| Formula | Space group | Theory | Remark | Enthalpy of formation [eV per atom] | expt. |
|---|---|---|---|---|---|
| Ag2HgGeS4 | I-42m, No. 121 | r2SCAN | - | -0.31 | - |
| MgZn2CdS2Se2 | Pm | PBEsol+D3(BJ) | - | -0.82 | - |
| Hf2CSb | R-3m, No. 166 | MS1 | - | -0.71 | - |
| ZrTaSi | P4/nmm, No. 129 | PBEsol | - | -0.76 | - |
| V3GeS8 | Immm, No. 71 | HSE06 | - | -0.69 | - |
| arsenopyrite-type FeAsTe | - | HSE06 | - | 0.01 | - |
| TaMo | Cmme, No. 67 | r2SCAN | - | -0.07 | - |
| Hf2Rh | I4/mcm, No. 140 | LDA | doubtful: it includes the strain energy of another functional's geometry | -0.55 | Hf2Rh (Fd-3m): formation enthalpy -201 kJ/mol, or -0.693 eV per atom (give or take 0.016) |
| Ti2ZnN | Cmcm | RPA@r2SCAN | - | -1.05 | - |
| LaSc2InN4 | I4/mmm, No. 139 | vdW-DF | doubtful: it includes the strain energy of another functional's geometry | -1.23 | - |
| RuPdNi2Si2 | P4mm, No. 99 | MACE-MPA-0 (machine-learned potential) | - | -0.55 | - |
| Al2ScPd3 | P4/mmm, No. 123 | PBEsol | - | -0.90 | - |